DFT results

| Crystal | Symmetry | Case | expt. | Theory | Remark | Result |
|---|---|---|---|---|---|---|
| magnesium hafnium nitride MgHfN2 | I41/amd | - | - | r²SCAN+rVV10 | - | me* 0.28 mₑ |
| potassium lithium telluride KLiTe | P4/nmm | - | - | r²SCAN+rVV10 | - | formation energy from the elements -1.26 eV atom⁻¹ |
| NaBeF3 | C2/c | - | - | r²SCAN+rVV10 | without LO-TO splitting | maximum zone-center phonon frequency (no LO-TO splitting) 979 1/cm |
| lithium arsenide | P63/mmc | - | volume = 16.27 Å³/atom (diffraction) | HSE | - | average volume per atom 15.8 Å^3/atom |
| β-boron oxide | - | gap: HSE06, wavelength: 589, thickness: 500 | - | r²SCAN with independent particles and HSE06's gap, at 589 nm | - | real part of the refractive index at 589 nm (provided the direct gap exceeds the photon energy) 1.67; double refraction at 589 nm (if that is longer than the direct-gap wavelength) 0.020 |
| rubidium magnesium titanium oxide Rb2MgTiO4 | Cc | - | - | r²SCAN+rVV10 | - | ρ_calc 3.74 g/cm^3; decomposition energy (negative if stable) 41 meV per atom; cohesive energy 5.20 eV atom⁻¹ |
| zircon-type calcium chromate | - | - | - | r²SCAN, of the electrons alone, at long wavelengths | - | n 1.847; optical birefringence 0.104 |
| beta-LiAsSe2 | - | - | - | HSE | - | formation energy from the elements -0.60 eV atom⁻¹ |
| beryllium thorium nitride BeThN2 | I-42d | - | - | r²SCAN | - | electronic part of the relative permittivity (εel) 9.17 |
| palladium titanium sulfide PdTiS2 | P3m1 | - | - | r²SCAN, of the electrons alone, at long wavelengths | - | optical birefringence 0.329; n 5.975 |
| SrMg2Cd | Fm-3m | - | - | GGA-PBEsol | - | formation energy from the elements -0.10 eV atom⁻¹ |
| lead tin fluoride Pb2SnF6 | Pmc21 | - | - | HSE | - | theoretical smallest valence-to-conduction band separation at the same k-point 4.67 eV; theoretical Eg^SOC 4.55 eV |